Calculated properties

SevenNet-l3i5 (machine-learned potential) predicts that chalcopyrite CuInSe2 in #122 (at a pressure of 1 GPa) has an average volume per atom of 25 Å^3/atom. In experiments on CuInSe2 (I-42d) at ambient pressure, the volume is 24.24 Å³/atom (diffraction). PBEsol predicts that PdNi in #166 has a density of states within about 0.2 eV of the Fermi energy of 1.605 states/eV per atom, an average vF of 2.917 10⁵ m/s, a spin polarization ratio near the Fermi energy of -75.84 % and a max. atomic spin moment ms of 0.781 Bohr magnetons. PBE gives BaSrZr2O6 in #123 (remark: doubtful) a harmonic average of the effective mass of holes over crystal directions of 1.195 m_e. r2SCAN predicts that cubic LaAlO3 in #221 has a shear modulus (VRH average) of 143.9 GPa, a Hill-averaged Young's modulus of 352.2 GPa, an elastic tensor component C11 of 362.5 GPa, an elastic tensor component C12 of 137.1 GPa and an elastic tensor component C44 of 169.6 GPa.